Formula & Symmetry & Case & experiment & Functional & Length of lattice vector a [Å] & b [Å] & Lattice constant c [Å] & Density [g cm⁻³] & avg. NN distance r$_{NN}$ [Å] & Shortest Bi–neighbor distance in the first coordination shell [Å] \\
\hline
β-BiI & C2/m & +2.4% biaxial strain in the (100) plane & BiI (beta, monoclinic base-centred, C2/m): a = 14.353, b = 4.423, c = 10.476 Å (single crystal, 296 K, single-crystal X-ray diffraction, on the paper's own axes) & r²SCAN+D3(BJ) & 14.52 & 4.482 & 10.87 & 6.640 & 3.093 & 3.047 \\